Computed values

We ran SevenNet-l3i5 (machine-learned potential) on Mo2CGe (space group P-6m2, No. 187) (remark: without LO-TO splitting) and found that its highest optical phonon frequency at Γ is 455 cm⁻¹.

Experimentally, ZnSe (zinc blende, F-43m) at ambient pressure has a highest zone-centre phonon of 205 cm⁻¹ (powder, 300 K, Raman scattering). We ran DFT (PBEsol) on zinc blende ZnSe (at a pressure of 1.5 GPa) (remark: without LO-TO splitting) and found that its highest optical phonon frequency at Γ is 218 cm⁻¹.

When TiAgGa2 (space group I-4m2, No. 119) is calculated with PET-OMat-S (machine-learned potential) (remark: without LO-TO splitting), the highest optical phonon frequency at Γ is 227 cm⁻¹.

When Ni3Cu3Sn2 (space group P-6m2) is calculated with MACE-MPA-0 (machine-learned potential) (remark: without LO-TO splitting), the highest optical phonon frequency at Γ is 212 cm⁻¹.

When ScAlN2 (space group R-3m, No. 166) is calculated with PET-OMAD-S (machine-learned potential) (remark: without LO-TO splitting), the highest optical phonon frequency at Γ is 675 cm⁻¹.

When trigonal magnesium antimonide (at a pressure of 1 GPa) is calculated with DFT (LDA) (remark: without LO-TO splitting), the highest optical phonon frequency at Γ is 256 cm⁻¹.

We ran Stillinger-Weber (force field) on Cd2HgSSe2 (space group I-4m2) (remark: without LO-TO splitting) and found that its highest optical phonon frequency at Γ is 367 cm⁻¹.

When TaNbSi4 (space group P4/mmm, No. 123) is calculated with rev-vdW-DF2 (remark: without LO-TO splitting), the highest optical phonon frequency at Γ is 334 cm⁻¹.

In the lab, RbCl (Fm-3m) shows a highest zone-centre phonon of 118 cm⁻¹ (film, far-infrared transmission). We ran DFT (PBEsol) on rock salt rubidium chloride (remark: without LO-TO splitting) and found that its highest optical phonon frequency at Γ is 113 cm⁻¹.

When TiMoAlC (space group P63mc) is calculated with DFT (PBEsol) (remark: without LO-TO splitting), the highest optical phonon frequency at Γ is 692 cm⁻¹.

We ran DFT (PBEsol) on antifluorite sodium telluride (-1.6% (001) biaxial strain) (remark: without LO-TO splitting) and found that its highest optical phonon frequency at Γ is 158 cm⁻¹.

When NaMoO2 (space group R-3m, No. 166) is calculated with DFT (PBEsol) (remark: without LO-TO splitting), the highest optical phonon frequency at Γ is 635 cm⁻¹.

When Al4Sb3As (space group R3m, No. 160) is calculated with PET-MAD-S 1.6 (machine-learned potential) (remark: without LO-TO splitting), the highest optical phonon frequency at Γ is 355 cm⁻¹.

When ε-titanium dihydride (space group I4/mmm, No. 139) is calculated with DFT (PBEsol) (remark: without LO-TO splitting), the highest optical phonon frequency at Γ is 1371 cm⁻¹.

We ran DFT (PBEsol) on InAlNSb (space group R3m, No. 160) (remark: without LO-TO splitting) and found that its highest optical phonon frequency at Γ is 664 cm⁻¹.

As measured, KCl (Fm-3m) at ambient pressure has a highest zone-centre phonon of 145.4 cm⁻¹. When rock salt potassium chloride (space group Fm-3m, No. 225) (at a pressure of 2 GPa) is calculated with PET-OMAD-S (machine-learned potential) (remark: without LO-TO splitting), the highest optical phonon frequency at Γ is 167 cm⁻¹.